First-principles data

Pd5Li2Si (space group Cmcm) / r2SCAN / volume 13.9 Å³ per atom
Ag2InTe3 (space group Cc) / r²SCAN+rVV10 / density 6.11 g/cm³ / energy above competing phases 56 meV/atom / cohesive energy 2.93 eV/atom / states at Fermi level 0.47 per eV per atom
B2 ZnZr, elements: metals / LDA / energy of the cheapest swap of two unlike atoms 1.89 eV
ScMgIn (space group P63/mmc), (11-20) surface / r2SCAN / surface energy 1.05 J/m²
CrO2 (space group Pnma) / r²SCAN+U+rVV10 / largest atomic moment 1.87 μB / magnetisation 0.76 T / size of the spin polarisation at Fermi level 100 % / lead of parallel spins over the best other order 64 meV per magnetic atom [experiment: CrO2 (P42/mnm): saturation magnetisation 0.647 T (298 K)]
Ta3HfC2 (space group P-3m1) / r2SCAN / density 14.37 g/cm³ / energy above competing phases 36 meV/atom / cohesive energy 8.25 eV/atom / states at Fermi level 0.37 per eV per atom
Zn15HgGe16O48 (space group R3) / r²SCANh / theoretical band gap 3.82 eV
In2Cu2Te3S (space group C2) / r2SCAN / bulk modulus 54 GPa
Ga2Ca5As6 (space group Pbam) / r2SCAN / energy of the cheapest swap of two unlike atoms 2.56 eV
Ba3B6O11F2 (space group P2_1) / r²SCAN+rVV10 / theoretical band gap 5.89 eV
MoSi2-type Zr2Pd (space group I4/mmm), (103) surface / r2SCAN / work function 3.85 eV
α-TeO2, NM calculation / r2SCAN / theoretical band gap 3.43 eV [experiment: TeO2 (P41212): band gap 3.58 eV (powder, 295 K, diffuse reflectance)]
SnTi7Cr8F48 (space group I4/mmm) / r²SCAN+U / formation energy -3.21 eV per atom
ZrMgO3 (space group R-3) / r2SCAN / electron self-trapping energy 0.71 eV / depth of the self-trapped electron's level 1.94 eV / self-trapping energy of an electron on a metal or metalloid 0.71 eV
(112)-oriented BiPd6Tm surface (space group P4/mmm) / r2SCAN / work function 4.32 eV
CH5PO3N2 (space group P-1) / HSE06+D3 / formation energy -0.94 eV per atom
(115)-oriented Fe4Mn surface (space group Fmmm) / r2SCAN / surface energy 2.21 J/m²
VTi5C6 (space group C2/m), F interstitial defect / r2SCAN / change of the cell's net moment with one F atom added 0.00 μB
(11-23)-oriented LiNbO3-type SnMgO3 surface / r2SCAN (remark: may be polar) / surface energy 2.01 J/m²
Sr8Cr7O32S (space group P1) / r2SCAN / shear modulus 29 GPa / Young's modulus 75 GPa
(001)-oriented Pd2Se3 surface (space group Pmmn) / r²SCAN+rVV10 / ionization potential 4.88 eV
ZnCoSb2 (space group P-3m1) / r2SCAN / net magnetic moment 0.00 μB per atom
Ti2MoAu (space group Fm-3m) / r2SCAN / volume 16.0 Å³ per atom
LiSiF5 (space group C2/c) / r²SCAN+rVV10 / bulk modulus 27 GPa